First-principles data

At the r2SCAN level, La2Ru3Ga5 (Ibam) shows a volume of 19 Å³ per atom.
At the r²SCAN+rVV10 level, C14H13AuClN3 (P-1) shows a volume of 10 Å³ per atom.
At the r2SCAN level, Mn5Fe5Ga2 (C2/m) shows a volume of 13 Å³ per atom.
At the r²SCAN+rVV10 level, C40H26K2O8 (C2/c) shows a volume of 9 Å³ per atom.
According to r2SCAN, ScCu4Sn (F-43m) has a volume of 15 Å³ per atom.
At the r2SCAN level, VPd5 (Cmmm) shows a volume of 15 Å³ per atom.
According to r²SCAN+rVV10, C20H20CoN2O8 (P-1) has a volume of 9 Å³ per atom.
At the r²SCAN+rVV10 level, BaSeCl (Immm) shows a volume of 33 Å³ per atom.
According to r2SCAN, Nb2PdAl (P4/mmm) has a volume of 16 Å³ per atom.
According to r2SCAN, Ti3PtN (R-3c) has a volume of 14 Å³ per atom.
At the r2SCAN level, V3MnIr4 (Cmmm) shows a volume of 14 Å³ per atom.
According to r2SCAN, WSb2O6 (Aea2) has a volume of 14 Å³ per atom. When WSb2O6 (P-1) is measured, the volume is 14.04 Å³/atom (295 K, diffraction).
According to r2SCAN, La3Pt4Al4 (Immm) has a volume of 21 Å³ per atom.
According to r²SCAN+rVV10, CsRbSiSeS2 (C2/m) has a volume of 32 Å³ per atom.
According to r²SCAN+rVV10, GaCm3Br3 (Pm-3m) has a volume of 29 Å³ per atom.
At the r2SCAN level, LaAu12 (I4/mmm) shows a volume of 19 Å³ per atom.
At the r2SCAN level, K3Zn2PdF9 (P-3m1) shows a volume of 14 Å³ per atom.
According to r²SCAN+rVV10, Zn3PI2Br (Pm) has a volume of 28 Å³ per atom.
According to r²SCAN+rVV10, RbCuInCl6 (C2) has a volume of 29 Å³ per atom.
According to r2SCAN, Hf5CuPb3 (P63/mcm) has a volume of 21 Å³ per atom.
At the r2SCAN level, CaHo2S4 (Pnma) shows a volume of 23 Å³ per atom.
According to r2SCAN, Nb2RhAu (P4/mmm) has a volume of 16 Å³ per atom.
At the r2SCAN level, skutterudite Sn3Ir2S3 (R-3) shows a volume of 21 Å³ per atom.
According to r²SCAN+rVV10, C16H32Cl2Ga2N2O2 (P-1) has a volume of 9 Å³ per atom.